Relaxed structures from a DFT study of interstitial Co in MoS2 (P63/mmc)

They can include metastable forms and reference structures, such as a clean host or a free molecule. Learned potentials proposed many of the starting structures, and made any amorphous part.

A periodic cell (CoMo18S36, charge -1), relaxed in HSE06 with forces of up to 0.19 eV/Å left:
55
Lattice="9.5196 0 0 4.7598 8.2442 0 0 0 12.4361" pbc="T T T"
Co 3.276 1.778 0.471
S 4.888 0.846 1.594
S 1.529 0.917 1.613
S 7.942 0.916 1.621
S 3.146 3.712 1.592
S 6.339 3.663 1.622
S 9.483 3.687 1.621
S 4.756 6.409 1.629
S 7.93 6.426 1.623
S 11.108 6.41 1.627
Mo 3.239 1.775 3.132
Mo 6.373 1.829 3.17
Mo 9.469 1.871 3.17
Mo 4.758 4.569 3.155
Mo 7.907 4.592 3.156
Mo 11.048 4.588 3.166
Mo 6.342 7.328 3.156
Mo 9.53 7.316 3.168
Mo 12.687 7.327 3.16
S 4.781 0.911 4.698
S 7.935 0.911 4.715
S 1.598 0.952 4.663
S 3.151 3.626 4.66
S 6.333 3.671 4.698
S 9.487 3.687 4.704
S 4.757 6.409 4.69
S 7.918 6.426 4.697
S 11.107 6.409 4.705
S 4.793 4.589 7.73
S 11.09 4.606 7.746
S 6.343 7.276 7.716
S 3.14 1.849 7.777
S 6.348 1.828 7.754
S 9.515 1.839 7.752
S 7.938 4.58 7.759
S 9.514 7.332 7.754
S 12.704 7.328 7.762
Mo 1.549 0.814 9.269
Mo 4.766 0.916 9.278
Mo 7.936 0.918 9.29
Mo 6.355 3.666 9.289
Mo 9.525 3.685 9.287
Mo 3.204 3.756 9.268
Mo 4.783 6.398 9.29
Mo 7.925 6.413 9.289
Mo 11.109 6.431 9.286
S 3.116 1.863 10.74
S 6.339 1.824 10.818
S 9.526 1.829 10.81
S 4.779 4.578 10.835
S 7.939 4.578 10.822
S 11.104 4.603 10.815
S 9.514 7.339 10.818
S 12.702 7.326 10.819
S 6.347 7.292 10.852

A periodic cell (CoMo18S36, net moment 1 μB), relaxed in DD-RSH-CAM with forces of up to 0.19 eV/Å left:
55
Lattice="9.5196 0 0 4.7598 8.2442 0 0 0 12.4361" pbc="T T T"
Co 3.081 1.779 0.435
S 4.825 0.909 1.645
S 7.926 0.923 1.643
S 3.2 3.727 1.642
S 6.369 3.678 1.643
S 9.52 3.665 1.639
S 4.761 6.408 1.641
S 7.934 6.411 1.639
S 11.11 6.416 1.643
S 1.471 0.85 1.654
Mo 3.137 1.814 3.174
Mo 9.479 1.842 3.193
Mo 6.382 1.861 3.188
Mo 4.803 4.599 3.186
Mo 7.944 4.584 3.171
Mo 11.091 4.582 3.17
Mo 6.335 7.285 3.192
Mo 9.512 7.309 3.172
Mo 12.691 7.326 3.175
S 1.573 0.907 4.707
S 4.759 0.926 4.692
S 7.927 0.913 4.729
S 3.183 3.661 4.689
S 6.371 3.68 4.718
S 9.527 3.678 4.714
S 4.756 6.411 4.728
S 7.948 6.41 4.715
S 11.106 6.411 4.701
S 3.177 1.834 7.716
S 6.367 1.838 7.726
S 9.505 1.837 7.729
S 4.775 4.593 7.726
S 7.934 4.58 7.745
S 11.091 4.591 7.727
S 6.344 7.313 7.727
S 9.523 7.309 7.726
S 12.691 7.327 7.746
Mo 1.575 0.909 9.239
Mo 4.79 0.906 9.238
Mo 3.179 3.696 9.238
Mo 7.938 0.92 9.277
Mo 6.349 3.666 9.273
Mo 9.526 3.666 9.274
Mo 4.767 6.416 9.276
Mo 7.937 6.418 9.273
Mo 11.106 6.413 9.274
S 3.189 1.84 10.698
S 6.341 1.825 10.801
S 9.532 1.825 10.803
S 4.753 4.578 10.801
S 7.933 4.579 10.809
S 11.114 4.577 10.803
S 6.348 7.34 10.803
S 9.521 7.335 10.803
S 12.691 7.325 10.812

A periodic cell (CoMo18S36, charge -1), relaxed in DD-RSH-CAM:
55
Lattice="9.5196 0 0 4.7598 8.2442 0 0 0 12.4361" pbc="T T T"
Co 3.205 1.856 0.461
S 4.886 0.836 1.576
S 1.52 0.882 1.644
S 7.944 0.916 1.646
S 6.343 3.662 1.645
S 9.495 3.667 1.643
S 3.163 3.812 1.585
S 4.763 6.421 1.648
S 7.922 6.392 1.642
S 11.102 6.411 1.651
Mo 6.358 1.827 3.177
Mo 3.238 1.863 3.171
Mo 9.476 1.857 3.197
Mo 4.762 4.588 3.177
Mo 7.919 4.571 3.176
Mo 11.061 4.584 3.188
Mo 6.348 7.281 3.197
Mo 9.501 7.292 3.186
Mo 12.686 7.324 3.174
S 1.623 0.938 4.68
S 4.761 0.902 4.707
S 7.927 0.91 4.726
S 3.159 3.671 4.704
S 6.337 3.657 4.711
S 9.502 3.672 4.723
S 4.753 6.409 4.721
S 7.931 6.395 4.721
S 11.096 6.41 4.714
S 6.358 1.831 7.731
S 9.509 1.84 7.736
S 4.798 4.596 7.711
S 7.936 4.58 7.744
S 11.086 4.601 7.732
S 6.339 7.278 7.7
S 9.516 7.319 7.731
S 12.702 7.326 7.749
S 3.142 1.849 7.755
Mo 1.544 0.812 9.247
Mo 4.78 0.906 9.245
Mo 3.217 3.762 9.245
Mo 7.936 0.916 9.275
Mo 6.354 3.668 9.273
Mo 9.519 3.682 9.273
Mo 4.782 6.401 9.277
Mo 7.924 6.413 9.273
Mo 11.109 6.425 9.272
S 3.141 1.847 10.677
S 6.34 1.822 10.799
S 9.523 1.828 10.796
S 4.781 4.58 10.824
S 7.936 4.58 10.808
S 11.104 4.595 10.799
S 6.346 7.297 10.837
S 9.515 7.336 10.799
S 12.699 7.325 10.806
